Computed values

Measurements on InSe (rhombohedral, R3m) at ambient pressure find a smallest direct gap of 1.35 eV. When γ-InSe (space group #160) (at p = 1.5 GPa) is calculated with evGW0@r²SCAN, the calculated E$_{g}$ (direct) is 1.364 eV. As measured, TlAgTe (Pnma) has a = 8.754, b = 4.854, c = 7.75 Å (diffraction, on the paper's own axes). When orthorhombic TlAgTe (space group #62) (+0.8% equibiaxial strain in (001)) is calculated with DFT-HSE06, the unit-cell edge length a is 8.823 Å, the unit-cell parameter b is 4.951 Å, the lattice parameter c is 7.936 Å, the crystallographic density D$_{x}$ is 8.427 g/cm3, the mean distance to the closest neighbouring atom is 3.017 Å and the shortest Te nearest-neighbour distance is 2.827 Å. We ran GAM on tetragonal Ga$_{2}$ZnPdSr (space group #119) and found that its N(E) within ~0.2 eV of E$_{F}$ is 0.414 states/eV per atom. We ran DFT-r2SCAN on Cs3RbCa4As2Sb2 (space group I4mm) and found that its enthalpy of formation is -1.03 eV/atom.